rVV10 predicts that monoclinic thorium triselenide (P2₁/m, No. 11) has a shear modulus (VRH average) of 15.42 GPa, a Hill-averaged Young's modulus of 39.96 GPa and an isotropic Poisson ratio (VRH) of 0.296.
revPBE+D3 gives a (110)-oriented surface of cubic cadmium telluride (6.9 Å film) a VBM depth below vacuum of 5.12 eV. In experiments on it, the ionisation energy is 5.8 eV ((110) face).
PBE gives arsenic incorporated on the selenium sublattice (next to 2 Pt and 1 Sn) in monoclinic SnPtS₂Se₂ (Pm, No. 6) (1 in 8) (remark: doubtful: it includes the strain energy of another functional's geometry) a ΔE_sub of 0.90 eV.
PBE0@PBE predicts that a neutral sulfur vacancy defect (next to 1 Cd and 3 Hg) in trigonal Cd₅HgS₂Se₄ (P3m1, No. 156) (36-atom cell) has a calculated widest band gap in the vicinity of the Fermi level of 2.309 eV and a calculated electronic gap between occupied and empty levels of 2.309 eV.
SCAN predicts that a 2D sheet of bulk Janus 3R-MoSSe (2 layers) (remark: doubtful) has an E_vac − E_CBM of 5.04 eV.
PBEsol gives MnSbS2Br (C2/m) a ΔH_f of -0.53 eV per atom.
LDA gives monoclinic MgZnSi₂O₆ (Cm, No. 8) (remark: doubtful) a hole conductivity effective mass (directional harmonic mean) of 3.284 mₑ.
PBEsol gives FePdSi4 (R-3m) a lowest optical-branch frequency at the BZ center (negative for an imaginary mode) of 111.4 1/cm.
PBEsol gives a (110)-oriented surface of tetragonal Fe₂CoNi (P4/mmm, No. 123) (8.1 Å film) (remark: doubtful: the cells may differ in a second way, such as a distortion that only some of them made, so their differences needn't come from the stated change) a density of states within about 0.2 eV of the Fermi energy of 0.784 states/eV per atom and a spin polarisation of the electronic states near the Fermi level of -61.90 %.
PBE predicts that rhombohedral ScNbCo₂Sb₂ (R3m, No. 160) (remark: doubtful) has a hole conductivity effective mass (directional harmonic mean) of 1.153 mₑ.
PBE predicts that a neutral phosphorus vacancy defect (next to 2 Al and 2 Ga) in orthorhombic Ga₄AlP₅ (Imm2, No. 44) (30-atom cell) has an average outward displacement of the defect's nearest neighbors of -0.197 Å and a greatest distance moved by any host atom of 0.238 Å.
RPBE gives gold incorporated on the palladium sublattice in C15 Laves phase BaPd₂ (Fd3̄m, No. 227) (1 in 16) (remark: doubtful: it includes the strain energy of another functional's geometry) a ΔE_sub of 0.00 eV.
MACE-MPA-0 (machine-learned potential) predicts that tetragonal TiVO₄ (P4̄2₁m, No. 113) has a single-crystal elastic constant C44 of 88.76 GPa, an isotropic Poisson ratio (VRH) of 0.306, a longitudinal wave velocity of the polycrystalline aggregate of 8.525 km s⁻¹, a polycrystalline shear wave velocity of 4.510 km s⁻¹ and a Debye characteristic temperature from elastic data of 684.5 K.
PBEsol predicts that rhombohedral Hf₂Zr₂C₃N (R3̄m, No. 166) has a density of states within about 0.2 eV of the Fermi energy of 0.151 states/eV per atom.
BLYP gives tetragonal KMgBi (P4/nmm, No. 129) a ΔH_f of -0.61 eV per atom.
PET-OMAD-S (machine-learned potential) gives a neutral Zn vacancy in HgZnTe2 (P-4m2) (32-atom cell, from the pure elements) a ΔE_f of 1.75 eV.